Calculated properties

Compound; Symmetry; Case; Method; Result; experiment
FeB; Pnma; -; MS2; "mean density of states in a window of roughly ±0.2 eV centred on EF 0.584 states/eV per atom; near-EF spin polarization -53.12 %; maximum site-projected spin moment 1.291 μB"; ordered moment 1.1 μB (for Fe, 4 K, magnetisation)
(001) NiP surface; Pbca; 8.9 Å film; PBEsol; mean density of states in a window of roughly ±0.2 eV centred on EF 0.404 states/eV per atom; -